Calculated properties

EAM (force field) run on hcp Ta in P63/mmc (remark: doubtful: it relaxed to a cell whose proportions differ from the given one's by over 8%) finished: cell volume per atom = 17.7 Å³/atom [expt.: Ta (P-421m): volume = 18.44 Å³/atom (295 K, diffraction)]
SevenNet-0 (machine-learned potential) run on Mg₃Cd₅O₈ in Pm, No. 6 finished: Voigt–Reuss–Hill shear modulus = 24.61 GPa, Hill Young's modulus E_H = 68.04 GPa, ν_H = 0.382, v_L (polycrystal) = 4.973 km/s, aggregate shear-wave velocity V_S = 2.171 km/s, Debye temperature Θ_D from the average sound velocity = 294.9 K
PBEsol0 run on NbMnCoAl in F4̄3m, No. 216, under biaxial strain of -0.5% in the (001) plane (remark: doubtful: the step to a band edge, which was taken from another method's bands, may not hold here) finished: calculated E_gap = 1.92 eV
WC run on elemental gallium-II in I4̄3d, No. 220 finished: mean density of states in a window of roughly ±0.2 eV centred on E_F = 0.425 states/eV per atom